Computed values

PBE run on VNiSi (space group F-43m), (110) surface, 5.7 Å film finished: max. atomic spin moment ms = 0.813 μ_B
r2SCAN run on GaTiCl6, atomically thin sheet finished: max. atomic spin moment ms = 0.792 μ_B
PBE run on YNiO3 (space group Pnma) finished: max. atomic spin moment ms = 0.752 μ_B [experiment: YNiO3 (monoclinic perovskite, P21/c): ordered moment 0.7 μB (for Ni, Ni4+ site of charge-disproportionated structure)]
PBEsol run on CrF3(10-10) surface (space group R-3c, #167), 7.1 Å film finished: max. atomic spin moment ms = 2.356 μ_B
PBEsol run on KFeCl4 (space group P21/c) finished: max. atomic spin moment ms = 3.725 μ_B
PBEsol run on TaPb2FeO6 (space group Fm-3m, #225) finished: max. atomic spin moment ms = 3.896 μ_B [experiment: TaPb2FeO6 (alloy, R3m): ordered moment 3.08 μB (for Fe, 10 K, neutron powder diffraction)]
PBE run on MgZnO2 (space group R3m), N substituting for O (next to 3 Mg and 1 Zn), under +3% of biaxial strain in the (0001) plane ({111} on the underlying cubic axes), 1 in 14 (remark: doubtful) finished: max. atomic spin moment ms = 0.485 μ_B
r2SCAN run on FeNaO2 (space group C2/m, #12) finished: max. atomic spin moment ms = 4.075 μ_B [experiment: FeNaO2 (β, Pna21): ordered moment 4.2 μB (for Fe, 290 K)]
HSEsol run on Cr2FeS4 (space group Fd-3m, #227) finished: max. atomic spin moment ms = 3.220 μ_B [experiment: ordered moment 3.69 μB (for Fe, 4 K, neutron powder diffraction)]
PBE run on CsCrS2 (space group R-3m), (11-20) surface, 7.3 Å film finished: max. atomic spin moment ms = 2.872 μ_B
PBE run on AuBe5-type Ni5Zr, substitutional Pd impurity at the Ni site (Pd_Ni) (6-fold site), 5% Pd finished: max. atomic spin moment ms = 0.294 μ_B
r2SCAN run on GdRuPdSi2 (space group I-4m2), (100) surface, 4.1 Å film finished: max. atomic spin moment ms = 7.041 μ_B
PBE run on Y2TaNbO8 (space group C2), neutral Nb-on-Y antisite (site 2 of 2), 24-atom cell (remark: doubtful) finished: max. atomic spin moment ms = 1.307 μ_B
r²SCAN+D3(BJ) run on SnSi5C6 (space group R3, #146), substitutional Bi impurity at the Sn site (Bi_Sn), 1 in 4 finished: max. atomic spin moment ms = 0.099 μ_B
r2SCAN run on ReNa2IBr5, atomically thin sheet finished: max. atomic spin moment ms = 2.518 μ_B
PBEsol run on NiO (space group R-3m, #166) finished: max. atomic spin moment ms = 1.261 μ_B [experiment: ordered moment 2 μB (rhombohedral, for Ni, neutron diffraction)]